## potassium ytterbium bromide KYbBr₃ in No. 221, +1.5% (111) biaxial strain
ωB97X results
remark: 4f levels left out
calculated minimum vertical band gap: 9.539 eV
total energy per atom referenced to zero strain: 1.580 meV atom⁻¹
average of the two in-plane principal stresses (tension taken as positive): 0.469 GPa

## potassium tin arsenide KSnAs in No. 186
WC results
calculated bandgap: 0.40 eV
experiment: optical gap = 0.65 eV (from a Tauc plot for an indirect gap, at an unstated temperature, by diffuse reflectance)

## magnesium vanadium iodide MgVI₄ in No. 12, up-up-down magnetic order
TPSSh results
magnetization M: 0.17 μ_B/atom

## intermetallic MoRu₁₂ in No. 204, -0.75% (001) biaxial strain
PBEsol results
average volume per atom: 13.8 Å3/atom

## francium potassium sodium antimonide FrKNaSb in No. 164
PBEsol results
elastic stiffness coefficient c33: 11.20 GPa
elastic stiffness coefficient c44: 8.22 GPa
Voigt-Reuss-Hill Poisson ratio ν_VRH: 0.234
polycrystalline longitudinal sound velocity: 2.307 km s⁻¹
aggregate shear-wave velocity VS: 1.359 km s⁻¹
Debye temperature from elastic constants: 129.3 K

## lanthanum nickel antimonide La₂NiSb in No. 62, -2% axial strain in the [001] direction
HSEsol results
average volume per atom: 26.5 Å3/atom

## intermetallic MoCoPt₂ in No. 25, AFM ↑↓↑↓
PBEsol results
calculated bandgap: 0.00 eV

## strontium zirconium oxide Sr₂Zr₃O₈ in No. 12, at a pressure of 4 GPa
HSE06 results
calculated minimum vertical band gap: 5.790 eV
directionally averaged hole effective mass (harmonic mean): 2.032 mₑ